First-principles data

TiWNi$_{2}$ (110) in P4/mmm, #123 (5.6 Å film) was studied in DFT (PBE), where its total magnetic moment per atom equals 0.14 μ_B/atom. GeBiSbTe4 in R3m was studied in TPSS, where its CBM effective mass equals 0.10 m_e. V$_\text{W}^{0}$ (site 1 of 3) in TaW$_{3}$GeSi$_{7}$ in Cm, #8 (36-atom cell) was studied in r2SCAN+SOC, where its DOS near E$_{F}$ (about ±0.4 eV) equals 0.228 states/eV per atom. Sc substituting for Zr in HfZrN2 in P-6m2 (1 in 9) was studied in vdW-DF-C09, where its DOS near E$_{F}$ (about ±0.4 eV) equals 0.252 states/eV per atom. A (111) thin film of Fe$_{3}$Pt (about 11 Å thick, with Ru for the outermost Fe) was studied in DFT (PBE), where its total magnetic moment per atom equals 1.07 μ_B/atom. Within DFT (PBE), chromium metal (110) in Im$\bar{3}$m, #229 (4.0 Å film) (remark: doubtful) is found to have a surface energy per unit area of 3.12 J/m2. In the lab, Cr (bcc, Im-3m) shows a mean surface energy of 2.2 J/m². Within r2SCAN meta-GGA, TiSn3S4Te3Se in Cm is found to have a DOS near E$_{F}$ (about ±0.4 eV) of 0.283 states/eV per atom and a mixing energy relative to TiSn$_{3}$S$_{4}$Te$_{4}$ and TiSn$_{3}$S$_{4}$Se$_{4}$ in the C2/m structure of 9.114 meV/atom. Within HSE06 hybrid DFT, zinc-blende SiGe (110) in F$\bar{4}$3m, #216 (7.9 Å film, hydrogen-capped) is found to have a calculated electronic band gap of 1.90 eV. Measurements on Si0.5Ge0.5 (alloy, amorphous) find an optical gap of 1.43 eV (film, hydrogenated a-Si,Ge:H, about 50 at.% Ge, magnetron sputtered, Tauc plot). xenotime yttrium orthophosphate was studied in r2SCAN meta-GGA, where its unit-cell parameter a equals 6.891 angstrom and its unit cell dimension c equals 6.029 angstrom. As measured, it has a = 6.89, c = 6.04 Å (xenotime, natural mineral). Te$_\text{Sb}$ in Hf$_{4}$CoIr$_{3}$Sb$_{4}$ in P$\bar{4}$3m, #215 (1 in 8) was studied in PET-OMAD-S (machine-learned potential), where its substitution energy equals 0.72 eV. Within r2SCAN meta-GGA, the (110) surface of B2 CoAl in Pm-3m (10.1 Å film) is found to have a DOS near E$_{F}$ (about ±0.2 eV) of 0.548 states/eV per atom. Within PBE+D3(BJ), Cu$_\text{i}^{0}$ in zirconium(IV) telluride in P$\bar{3}$m1, #164 (27-atom cell, Zr-rich) is found to have a formation energy of 0.24 eV. Cd$_{3}$Ag$_{2}$Hg$_{10}$Te$_{15}$ in P1, #1 (far pair) was studied in DFT (PBEsol), where its calculated occupied-unoccupied gap equals 0.000 eV. Within DFT (PBE), Ga$_{5}$PAs$_{4}$ (11$\bar{2}$0) in R3m, #160 (6.0 Å film) is found to have a surface energy per unit area of 0.62 J/m2. Within DFT (PBE), gadolinium mononitride in Fm$\bar{3}$m, #225 is found to have a unit-cell parameter a of 4.985 angstrom, a mass density of 9.183 g cm⁻³, a ⟨d$_{NN}$⟩ of 2.492 angstrom and a smallest interatomic separation of 2.492 angstrom. Experimentally, it has a = 4.988 Å (B1) and a density of 9.1 g/cm³ (NaCl type). molybdenum digermanide (001) in Pnma, #62 (17.1 Å film) was studied in DFT (PBEsol), where its surface energy per unit area equals 2.44 J/m2. Within HSE06@PBE, a sheet of SrBiS2F in P4/nmm (2 layers) is found to have a calculated electronic band gap of 1.05 eV. As measured, bulk SrBiS2F (tetragonal layered, P4/nmm) has a band gap of 1.07 eV (powder, optical absorption). Within DFT (PBEsol), KBe2BO3F2 in R32 is found to have a calculated maximum gap around the Fermi energy of 6.165 eV and a calculated occupied-unoccupied gap of 6.165 eV. When KBe2BO3F2 (R32) is measured, the optical gap is 8.45 eV (UV absorption edge). BaNi$_{2}$As$_{2}$ in C2/m, #12 was studied in DFT (PBEsol), where its smallest interatomic separation equals 2.322 angstrom. The (010) surface of ZrTiSi4 in Amm2 (7.2 Å film) was studied in DFT-LDA (remark: doubtful: it includes the strain energy of another functional's geometry), where its surface energy per unit area equals 2.25 J/m2. Within PBEsol+D3(BJ), trisodium bismuthide (110) in Fm$\bar{3}$m, #225 (16.1 Å film) (remark: doubtful: it includes the strain energy of another functional's geometry) is found to have a surface energy per unit area of 0.61 J/m2. Within DFT (PBE), PdAu2Cu5 in P4/mmm is found to have a DOS near E$_{F}$ (about ±0.4 eV) of 0.293 states/eV per atom. Within WC, a (0001) thin film of rhodium sesquisulfide (about 8 Å thick, with Ir for the outermost Rh) (remark: doubtful: the gap is so narrow that the bands may be crossed or inverted) is found to have a calculated minimum direct band gap of 0.379 eV. CaHgSb (10$\bar{1}$0) in P$\bar{6}$2m, #189 (6.9 Å film) was studied in DFT (PBEsol) (remark: doubtful), where its DOS near E$_{F}$ (about ±0.2 eV) equals 0.461 states/eV per atom.